Calculated properties

Within PET-MAD-S 1.6 (machine-learned potential), AlBaGeH (space group No. 156) is found to have a volume of 22 Å³/atom. As measured, AlBaGeH (P3m1) has a volume of 21.32 Å³/atom (300 K, diffraction). Within GGA-PBEsol, a sheet of GaHgSSe (in-plane strain: -1%, biaxial) is found to have a density of states within about 0.2 eV of the Fermi level of 0.345 states/eV per atom. Within PBE+D3(BJ), monteponite (CdO) is found to have a volume of 13 Å³/atom. In experiments on it, the volume is 12.94 Å³/atom (diffraction). Within revTPSS, NbO₄Sc (space group No. 115) is found to have a calculated band gap of 1.9 eV. When NbO4Sc (P2/c) is measured, the optical gap is 4.8 eV (from a fit with excitons, not a Tauc plot, at room temperature, by diffuse reflectance, on a powder). Ge₄Si₇Sn (space group No. 8) (+2.25% uniaxial strain parallel to [010]) was studied in r²SCAN, where its calculated smallest direct gap equals 0.627 eV. Within PBE0, In2GaP2As (space group P3m1) is found to have a calculated smallest direct gap of 1.568 eV. Within PET-OMat-S (machine-learned potential), Li2AlInTe4 (space group I-4) is found to have a formation energy of -0.7 eV/atom. Within r2SCAN+rVV10, 1T-GeSe₂ (same cell size and shape as SnSe₂) is found to have a mean Fermi velocity of 3.258 10⁵ m/s. Fe₄LaSi₄Ti (space group No. 12) (+1.5% uniaxial strain parallel to [010]) was studied in BLYP, where its density of states within about 0.2 eV of the Fermi level equals 0.864 states/eV per atom. BaO₆PbRu₂ (space group No. 123) was studied in MACE-MPA-0 (machine-learned potential), where its elastic constant C44 equals 70.47 GPa. Within GGA-PBE, BaPbTi2O6 (space group P4/mmm) (on the lattice of BaPbZr2O6) (remark: doubtful) is found to have a hole mass (harmonic mean over directions) of 1.680 m_e. GeO₄Zn₃ (space group No. 123) was studied in GGA-PBEsol, where its density equals 6.504 g/cm³, its mean distance to the nearest neighbour equals 2.103 Å, its lattice constant a equals 3.113 Å, its lattice constant c equals 8.766 Å and its mean distance from the Ge site to its 6 nearest neighbours equals 2.240 Å.